crystal & symmetry & theory & result & measured \\
\hline
cubic ScNi$_{2}$ & Fd-3m & revPBE+D3 & spin moment of Sc 0.00 μB; spin moment of Ni 0.00 μB & - \\
hexagonal Sc$_{2}$Al & P6$_{3}$/mmc & revPBE & spin moment of Sc 0.00 μB & - \\
MgZn2-type ScFe$_{2}$ & - & HSE06+D3 & spin moment of Sc 0.81 μB; spin moment of Fe 2.93 μB & - \\
ScCo2 & Fd-3m & r2SCAN+D4 & spin moment of Sc 0.42 μB; spin moment of Co 1.51 μB & - \\
tetragonal Sc$_{2}$Co & I4/mcm & B3LYP & spin moment of Sc 0.00 μB; spin moment of Co 1.30 μB & - \\
hcp Sc & - & SCAN & spin moment of Sc 0.45 μB & - \\
Ni3Sn-type Sc$_{3}$In & - & B3LYP & spin moment of Sc 0.37 μB & ordered moment = 0.045 μB (for Sc, zero-field magnetization extrapolated to T = 0) \\